According to r2SCAN+rVV10 shifted to the HSE06 gap, AsCsK2 [Fm-3m] has a direct absorption at 589 nm of 11 per μm and an efficiency of an ideal solar cell 0.5 μm thick by direct absorption of 26.9 %.
At the DFT-r2SCAN level, Al3O14Si2Sr3Ta [P321] shows a quadrupole coupling size (Al) of 7.90 MHz, a highest NQR line (Al) of 2.37 MHz, a field gradient Vzz (Ta) of -11.7 ×10²¹ V/m², a field gradient's asymmetry (Ta) of 0.00, a quadrupole coupling size (Ta) of 897 MHz and a highest NQR line (Ta) of 192 MHz.
At the r2SCAN shifted to the HSE06 gap level, Hf2O9Sr3Ti [P-3m1] shows a refractive index at long wavelengths of 2.03, an electronic permittivity of 4.11, a refractive index at 589 nm of 2.07, a birefringence at long wavelengths of 0.001, a birefringence at 589 nm of 0.001 and a Abbe number of 32.
At the DFT-r2SCAN level, the 193Ir Mössbauer spectrum of 6H-perovskite Ba3Ir2O9Zr shows an isomer shift against Ir metal (Ir) of -0.89 mm/s.
According to DFT-r2SCAN, C2SY4Zn [P-6m2] has a field gradient Vzz (S) of 1.88 ×10²¹ V/m², a field gradient's asymmetry (S) of 0.00, a quadrupole coupling size (S) of 3.16 MHz and a highest NQR line (S) of 1.58 MHz.
According to DFT-r2SCAN, CrPt2Al4 [R-3m] has a calculated band gap with spin-orbit coupling of 0.00 eV.
At the r2SCAN+rVV10 level, Sr2CaTe3 [P-3m1] shows a quadrupole coupling size (Ca) of 0.230 MHz and a highest NQR line (Ca) of 0.049 MHz.
According to DFT-r2SCAN, O24Sb3Sc11 [P1] has an electron mass (at 7° from [110]) of 0.88 m_e, an electron mass (at 6° from [1−10]) of 1.3 m_e and an electron mass (at 8° from the normal to the ab plane) of 2.5 m_e.
At the r2SCAN+rVV10 level, KNp2Se6 [Immm] shows a volume of 27.9 Å³ per atom. Experiment gives it a volume of 26.72 Å³/atom (296 K, diffraction).
According to r2SCAN+U, AsCrInO6 [P42nm] has a bulk over shear modulus of 2.60, a longitudinal sound speed of 7.45 km/s, a transverse sound speed of 3.75 km/s, a mean sound speed of 4.21 km/s, a Debye temperature of 575 K and a minimum lattice thermal conductivity of 1.7 W/(m K).
At the r2SCAN+rVV10 level, Br2Cs3H [P-3m1] shows a volume of 41.6 Å³ per atom.
According to r2SCAN+rVV10, OsSe2Cl12 [Fdd2] has a magnetic moment of 0.00 μB per atom.